Simulation summary

With DFT (r2SCAN), we obtain for α-chromium metal (at 6 GPa) a mean atomic volume of 11.0 A^3/atom. When Cr (Im-3m) at ambient pressure is measured, the volume is 11.99 Å³/atom (diffraction).

With PBE0, we obtain for rock-salt strontium telluride [Fm-3m, No. 225] a theoretical minimum direct band gap of 4.008 eV. When SrTe (Fm-3m) is measured, the smallest direct gap is 3.6 eV (optical spectroscopy).